First-principles data

V3GeS8 [Immm] by DFT (PBEsol) -> magnetic moment 0.1 Bohr magnetons per atom
VMoSSe3 [P3m1, No. 156] by DFT-LDA -> magnetic moment 0.1 Bohr magnetons per atom
tetragonal Ti<sub>2</sub>Co [I4/mmm, #139], 8 GPa by OFR2 -> magnetic moment 0.1 Bohr magnetons per atom
orthorhombic Mn<sub>2</sub>IrB<sub>2</sub> [Cmmm, #65] by PBEsol+SOC -> magnetic moment 1.0 Bohr magnetons per atom
trigonal Co<sub>2</sub>In<sub>3</sub> [P-3m1, #164] by r2SCAN meta-GGA -> magnetic moment 0.4 Bohr magnetons per atom
tetragonal CoNiAl<sub>2</sub> [P4/mmm, #123] by DFT-LDA -> magnetic moment 0.0 Bohr magnetons per atom
VCo2Zn [Fm-3m] by vdW-DF-cx -> magnetic moment 0.2 Bohr magnetons per atom
hexagonal Hf<sub>2</sub>TiMnAl<sub>3</sub> [P6mm, #183] by HSE06 hybrid DFT (remark: doubtful) -> magnetic moment 0.3 Bohr magnetons per atom
D022 VPt<sub>3</sub>, uniaxially strained by +1.5% along [110], zero transverse strain by optB88-vdW -> magnetic moment 0.2 Bohr magnetons per atom; vs measured: unstrained VPt3 (I4/mmm): saturation moment per atom = 0.025 μB (4.2 K, high-field magnetization to 150 kOe)
trigonal RuPt<sub>3</sub>Ni<sub>2</sub> [P3m1, #156] by LDA (VWN) -> magnetic moment 0.3 Bohr magnetons per atom
Gd2B [R-3m] by r2SCAN meta-GGA -> magnetic moment 5.4 Bohr magnetons per atom
cubic Cr<sub>2</sub>Ni [Fd-3m, #227], at the lattice parameters of Cr<sub>2</sub>Ir by LDA (VWN) -> magnetic moment 0.0 Bohr magnetons per atom
tetragonal manganese mononitride, (001) in-plane biaxial strain of +2.4%, no out-of-plane cell relaxation by rev-vdW-DF2+SOC -> magnetic moment 0.0 Bohr magnetons per atom
tetragonal LaTi<sub>2</sub>Ga<sub>2</sub> [I4/mmm, #139] by HSE06 hybrid DFT -> magnetic moment 0.6 Bohr magnetons per atom
tetragonal CoGaGe [P4/nmm, #129] by r2SCAN meta-GGA -> magnetic moment 0.2 Bohr magnetons per atom
Co4Ni2Al3In3 [I4/mmm] by r2SCAN meta-GGA -> magnetic moment 0.3 Bohr magnetons per atom
tetragonal CaFe<sub>2</sub>Si<sub>2</sub> [I4/mmm, #139], ε_[100] = -2%, uniaxial by DFT-LDA -> magnetic moment 0.5 Bohr magnetons per atom
NaRuF6 [P312, No. 149] by HLE17 -> magnetic moment 0.4 Bohr magnetons per atom
rhombohedral PtNi<sub>3</sub>O<sub>6</sub> [R3, #146], biaxially strained by +2% in the (0001) plane by MVS -> magnetic moment 0.0 Bohr magnetons per atom
monoclinic FeTaSe<sub>3</sub> [P2<sub>1</sub>/m, #11] by HSE12 (remark: not the ground state) -> magnetic moment 0.6 Bohr magnetons per atom
rhombohedral Ru<sub>5</sub>Al<sub>2</sub> [R-3m, #166] by DFT (PBEsol) -> magnetic moment 0.2 Bohr magnetons per atom
Gd3ScO [Pm-3m] by rMS-RPBEl (remark: not the ground state) -> magnetic moment 4.4 Bohr magnetons per atom
Ta6Cr2FeCo3 [Immm] by HSE06 hybrid DFT -> magnetic moment 0.4 Bohr magnetons per atom
FeIr3 [P2/m] by MS1 -> magnetic moment 0.0 Bohr magnetons per atom